formula, space group, case, observed, method, result
ReSTe, F-43m, -, "a = 10.044 Å (296 K, diffraction)", PBE, lattice constant a 10.19 Å; density 8.679 g/cm³; mean distance to the nearest neighbour 2.509 Å; shortest distance between two atoms 2.344 Å
ZnO, P42/mnm, "(100) surface, 11.1 Å film", ZnO (P63mc): electron affinity = 4.2 eV, PBE0@PBE, electron affinity 4.0 eV